Simulation summary

lanthanum lead tin oxide (La$_{2}$PbSnO$_{6}$) (No. 148) was studied in r2SCAN (remark: without LO-TO splitting), where its top optical phonon equals 610 cm⁻¹.
AgHg2GaS4 (I-42m) (+2% biaxial strain in the (001) plane) was studied in LDA (remark: without LO-TO splitting), where its top optical phonon equals 339 cm⁻¹.
Within SevenNet-0 (machine-learned potential), the Sr-Ba-Cd compound Sr$_{2}$BaCd (No. 99) (remark: without LO-TO splitting) is found to have a top optical phonon of 85 cm⁻¹.
Within PBEsol, HfAg2In (Fm-3m) (remark: without LO-TO splitting) is found to have a top optical phonon of 140 cm⁻¹.
MgTaZn (P4/nmm) was studied in PBEsol (remark: without LO-TO splitting), where its top optical phonon equals 239 cm⁻¹.
As1 Cd1 N1 Th1 (No. 166) (+1.5% uniaxial strain along [11-20]) was studied in SevenNet-0+D3(BJ) (machine-learned potential) (remark: without LO-TO splitting), where its top optical phonon equals 553 cm⁻¹.
Within PBEsol, the Ta-Pt compound TaPt (No. 129) (+1.5% biaxial strain in the (100) plane) (remark: without LO-TO splitting) is found to have a top optical phonon of 179 cm⁻¹.
the Mg-Zn-Ga compound MgZnGa (No. 216) was studied in r2SCAN (remark: without LO-TO splitting), where its top optical phonon equals 240 cm⁻¹.
Within SevenNet-l3i5 (machine-learned potential), NbV2C (Cmcm) (remark: without LO-TO splitting) is found to have a top optical phonon of 520 cm⁻¹.
Within r2SCAN, ordered Cd$_{0.8}$Hg$_{0.2}$S$_{0.6}$Te$_{0.4}$ (No. 160) (remark: without LO-TO splitting) is found to have a top optical phonon of 284 cm⁻¹.
barium calcium cadmium arsenide (BaCaCdAs$_{2}$) (No. 36) was studied in r2SCAN (remark: without LO-TO splitting), where its top optical phonon equals 233 cm⁻¹.
LiNbO3-type ZnGeO3 (R3c) (+2% uniaxial strain along [11-20]) was studied in r2SCAN (remark: without LO-TO splitting), where its top optical phonon equals 741 cm⁻¹.
Within BEEF-vdW, Se1 Te1 Zr1 (No. 164) (remark: without LO-TO splitting) is found to have a top optical phonon of 235 cm⁻¹.
Within PBEsol, zirconium molybdenum nitride (ZrMoN) (No. 129) (remark: without LO-TO splitting) is found to have a top optical phonon of 566 cm⁻¹.
Within PBEsol, Ca3GeO (Imma) (+1.5% biaxial strain in the (001) plane) (remark: without LO-TO splitting) is found to have a top optical phonon of 373 cm⁻¹.
Within r2SCAN, Cl6 Ge1 K2 (No. 87) (remark: without LO-TO splitting) is found to have a top optical phonon of 315 cm⁻¹.
Within PBEsol, zirconium ruthenium germanide (ZrRu$_{2}$Ge) (No. 225) (remark: without LO-TO splitting) is found to have a top optical phonon of 225 cm⁻¹.
Within SevenNet-l3i5 (machine-learned potential), the V-Fe compound V$_{2}$Fe (No. 164) (at 2.5 GPa) (remark: without LO-TO splitting) is found to have a top optical phonon of 312 cm⁻¹.
Ag2 S3 Se1 Si1 Sr1 (No. 1) was studied in HSE06 (remark: without LO-TO splitting), where its top optical phonon equals 522 cm⁻¹.
Within MACE-MPA-0 (machine-learned potential), L12 MnNi$_{3}$ (No. 221) (+1.6% biaxial strain in the (001) plane) (remark: without LO-TO splitting) is found to have a top optical phonon of 262 cm⁻¹.
Within HSE06, calcium aluminum fluoride (Ca$_{2}$AlF$_{8}$) (No. 12) (+3% shear strain between [100] and [010]) (remark: without LO-TO splitting) is found to have a top optical phonon of 586 cm⁻¹.
Within PBEsol, ruthenium silicide (RuSi) (No. 71) (remark: without LO-TO splitting) is found to have a top optical phonon of 492 cm⁻¹.
B19 VPt (-1.6% uniaxial strain along [010]) was studied in MEAM (force field) (remark: without LO-TO splitting), where its top optical phonon equals 292 cm⁻¹.
yttrium tungsten nitride (YWN$_{3}$) (No. 161) (at 5 GPa) was studied in PBEsol (remark: without LO-TO splitting), where its top optical phonon equals 999 cm⁻¹.
Within HSE06, ordered Al$_{0.5}$In$_{0.25}$Ga$_{0.25}$N (No. 38) (remark: without LO-TO splitting) is found to have a top optical phonon of 739 cm⁻¹.
CaIrO3-type MgGeO$_{3}$ was studied in r2SCAN (remark: without LO-TO splitting), where its top optical phonon equals 754 cm⁻¹. In experiments on MgGeO3 (R-3), the highest zone-centre phonon is 722 cm⁻¹ (powder, Raman and infrared spectroscopy).
Within PET-MAD-S 1.6 (machine-learned potential), scandium indium aluminum nitride (Sc$_{2}$InAl$_{3}$N$_{6}$) (No. 156) (remark: without LO-TO splitting) is found to have a top optical phonon of 756 cm⁻¹.
Li2CuAsS4 (I-42m) was studied in r2SCAN (remark: without LO-TO splitting), where its top optical phonon equals 402 cm⁻¹.
Within PBEsol, the Sr-Ag compound SrAg$_{5}$ (No. 191) (on the lattice of SrMg5) (remark: without LO-TO splitting) is found to have a top optical phonon of 80 cm⁻¹.
ordered YHf$_{0.75}$Zr$_{0.25}$Sb (No. 12) was studied in r2SCAN (remark: without LO-TO splitting), where its top optical phonon equals 210 cm⁻¹.
calcium chromium oxide (Ca$_{2}$CrO$_{4}$) (No. 139) was studied in PBEsol (remark: without LO-TO splitting), where its top optical phonon equals 671 cm⁻¹.
Hf2 S1 Se5 Zr1 (No. 156) was studied in r2SCAN+rVV10 (remark: without LO-TO splitting), where its top optical phonon equals 319 cm⁻¹.